Computed values

compound & symmetry & method & average volume per atom [Å3/atom] & observed \\
\hline
As15BIn16 & I-43m, cubic & r2SCAN+rVV10 & 27.4 & - \\
BaO7SrTa2 & Immm, orthorhombic & r2SCAN+rVV10 & 14.3 & volume 14.35 Å³/atom (diffraction) \\
Ba2O7U2 & Imma, orthorhombic & r2SCAN meta-GGA & 17.3 & - \\
CdO6Sb2 & P-31m, trigonal & r2SCAN meta-GGA & 12.9 & - \\
Nb3O10Sr4 & I4/mmm, tetragonal & r2SCAN meta-GGA & 13.8 & - \\
As3Ba & C2/m, monoclinic & r2SCAN meta-GGA & 28.1 & - \\
Ca8Fe8La8O48RuSn7 & P1, triclinic & r2SCAN+U & 12.4 & - \\
stannite BeCu2S4Sn & - & r2SCAN+rVV10 & 18.1 & - \\
Ba2Ca2Zn & I4/mmm, tetragonal & r2SCAN+rVV10 & 42.9 & - \\
InTe2Y & R-3m, rhombohedral & r2SCAN+rVV10 & 33.4 & - \\
CuFNbO3 & P-1, triclinic & r2SCAN meta-GGA & 11.6 & volume 12.44 Å³/atom (diffraction) \\
O20SnTi9 & C2/m, monoclinic & HSE06 hybrid DFT & 10.5 & - \\
C3Ta2Tb2 & C2/m, monoclinic & r2SCAN meta-GGA & 15.7 & - \\
C2TaZr2 & C2/c, monoclinic & DFT (PBEsol) & 14.4 & - \\
half-Heusler BiLaPt & - & r2SCAN+rVV10 & 27.4 & - \\
InSe3Si & P-31m, trigonal & r2SCAN+rVV10 & 25.0 & - \\